At the DFT-PBEsol level, Zr3MoC4 (space group C2/m) (+4.5% uniaxial strain along [001], other dimensions held) shows a mean NN distance of 2.282 Å, a minimum first-shell distance around C of 2.244 Å and a longest C bond length in the first coordination shell of 2.429 Å.
According to PET-MAD-S 1.6+D3(BJ) (machine-learned potential), AlGaAs2 (space group P1) has an average volume per atom of 22.5 Å³ per atom.
At the DFT (LDA) level, Ti2Ag (space group I4/mmm) shows a density of states N(E) averaged over approximately EF ± 0.2 eV of 0.740 states/eV per atom and an average vF of 3.295 10⁵ m/s.
According to DFT-r2SCAN, HfNbO4 (space group C2/m) has a crystallographic density Dx of 6.745 g/cm3, a mean NN distance of 1.965 Å, a lattice constant a of 13.36 Å, a unit cell dimension b of 3.870 Å, a unit cell dimension c of 6.839 Å and a β angle of the conventional unit cell of 110.9 °.
At the DFT-r2SCAN level, Pt2GeSi (space group Pmma) (+1% biaxial strain in the (001) plane) shows a longest Ge bond length in the first coordination shell of 2.613 Å and a strain perpendicular to the (001) plane of -0.584 %.
According to DFT-r2SCAN, Cu3ZnO4 (space group Pm-3m) has a density of states N(E) averaged over approximately EF ± 0.2 eV of 0.567 states/eV per atom.
At the MS2 level, a 2D sheet of TiSSe (remark: doubtful) shows a WF of 5.46 eV.
According to PBE+D3(BJ), antimony sulphoiodide (SbSI) (space group Pnma) (+2.25% uniaxial strain along [001], other dimensions held) has a strain energy of 1.211 meV atom⁻¹ and a uniaxial stress (tension positive) of 0.610 GPa.
According to DFT-PBEsol, WTiSi2 (space group R-3m) has a density of states N(E) averaged over approximately EF ± 0.2 eV of 0.575 states/eV per atom and an average vF of 3.944 10⁵ m/s.
According to DFT-PBE, Mg2SSe (space group P-4m2) has a calculated lowest direct band-gap energy E_dir of 2.852 eV.
According to optB88-vdW, W4MoN5 (space group P-6m2) (+0.5% uniaxial strain along [0001]) has a density of states N(E) averaged over approximately EF ± 0.2 eV of 0.543 states/eV per atom.
Experiment gives CdTe (F-43m) a shear modulus of 14.2 GPa and a Young's modulus of 36.5 GPa (polycrystal, 298 K, hot-pressed). According to DFT-PBEsol, wurtzite cadmium(II) telluride has a VRH shear modulus G of 13.81 GPa, a Young's modulus (Voigt–Reuss–Hill average) of 37.32 GPa, an elastic stiffness coefficient c11 of 61.06 GPa, an elastic stiffness coefficient c12 of 35.04 GPa and an elastic stiffness coefficient c13 of 28.21 GPa.
According to DFT (LDA), AgSn2 (space group Fm-3m) has a VRH shear modulus G of 4.33 GPa, a Young's modulus (Voigt–Reuss–Hill average) of 12.75 GPa, an elastic stiffness coefficient c11 of 94.92 GPa, an elastic stiffness coefficient c12 of 62.90 GPa, an elastic stiffness coefficient c44 of 1.03 GPa and a Poisson's ratio (Hill) of 0.471.
At the MACE-MPA-0 (machine-learned potential) level, HfRuSi (space group F-43m) shows a VRH shear modulus G of 46.76 GPa, a Young's modulus (Voigt–Reuss–Hill average) of 126.9 GPa, an elastic stiffness coefficient c11 of 224.0 GPa, an elastic stiffness coefficient c12 of 110.2 GPa, an elastic stiffness coefficient c44 of 41.01 GPa and a Poisson's ratio (Hill) of 0.357.
According to DFT-PBE, Li2Ca4ZnCd (space group R-3m) has an elastic stiffness coefficient c33 of 53.85 GPa and an elastic stiffness coefficient c44 of 13.66 GPa.
According to DFT (LDA), a 2D sheet of SnBi2Se2Te2 (remark: doubtful) has an ionization energy of 4.91 eV.
At the GW (G₀W₀@LDA) level, LiZnF3 (space group Pm-3m) shows a calculated lowest direct band-gap energy E_dir of 3.076 eV.
At the DFT-PBEsol level, CuIn2Sn2 (space group C2/c) (remark: doubtful: the k-mesh, or the interpolation on it, may be too coarse) shows a density of states N(E) averaged over approximately EF ± 0.2 eV of 0.347 states/eV per atom.
According to DFT-HSE06, TiSi5N8 (space group F-43m) has a calculated bandgap energy of 4.62 eV.
At the DFT-PBE level, Sc2PCl3 (space group P4/mmm) (on the lattice of Sc2PBr3) shows a density of states N(E) averaged over approximately EF ± 0.2 eV of 0.376 states/eV per atom, a VRH shear modulus G of 27.96 GPa, a Young's modulus (Voigt–Reuss–Hill average) of 66.70 GPa, an elastic stiffness coefficient c11 of 91.34 GPa, an elastic stiffness coefficient c12 of 20.64 GPa and an elastic stiffness coefficient c13 of 1.23 GPa.
When SiO2 (phase not stated) is measured, the formation enthalpy is -911 kJ/mol (298 K, crystalline). At the DFT-PBEsol level, SiO2 (space group P6222) shows a formation energy from the elements of -2.84 eV atom⁻¹.
Measurements on Cs2SnCl6 (Fm-3m) find a volume of 30.97 Å³/atom (diffraction). At the PET-OMat-S (machine-learned potential) level, vacancy-ordered double perovskite cesium chlorostannate shows an average volume per atom of 34.6 Å³ per atom.
According to Stillinger-Weber (force field), Hg5Se4Te (space group I-4m2) has a K0 of 49 GPa.
According to MACE-MPA-0 (machine-learned potential), Sr2TiNbO6 (space group Fm-3m) has a K0 of 169 GPa.